First-principles data

We ran PBE0@PBE on ReO3-type WO3 (uniaxial [111] strain of +3%, laterally clamped) and found that its calculated band gap is 2.71 eV. Experiment gives unstrained WO3 (monoclinic, P21/c) a band gap of 2.8 eV.
When InGaS3 (space group R-3) is calculated with HSE06@PBE, the calculated band gap is 1.08 eV. Experiment gives InGaS3 (P61) a band gap of 2.73 eV (imaging spectroscopic ellipsometry).
We ran r²SCAN on cubic SrTiO3 (space group Pm-3m) ((111)-plane biaxial strain: +1.5%) and found that its calculated band gap is 2.18 eV. In the lab, unstrained SrTiO3 (Pm-3m) shows a band gap of 3.2 eV (bulk).
When ScCu2AlO4 (space group P-3m1) (on the lattice of ScCu2GaO4) is calculated with PBE, the calculated band gap is 1.63 eV.
When wurtzite MgO (space group P63mc) (+2.4% uniaxial strain along [0001]) is calculated with r²SCAN, the calculated band gap is 4.28 eV. Experimentally, unstrained MgO (phase not stated) has a band gap of 7.8 eV (bulk value, approximate).
We ran LDA on RuTiS4 (space group Cmmm) (at 2.5 GPa) and found that its calculated band gap is 0.00 eV.
We ran PBE0@PBE on KYZr2O6 (space group Amm2) and found that its calculated band gap is 6.37 eV.
We ran PBE0 on LiScS2 (space group P-6m2) and found that its calculated band gap is 2.61 eV.
When Ca3PbF8 (space group Cmmm) is calculated with HSE06@PBE, the calculated band gap is 6.45 eV.
When CdZnO2 (space group Pmc21) is calculated with r²SCAN, the calculated band gap is 0.43 eV.
When Cs4MnAs2Cl12 (space group R-3m) is calculated with LDA, the calculated band gap is 1.68 eV.
When Nb4W2C3 (space group C2/m) is calculated with PBE, the calculated band gap is 0.00 eV.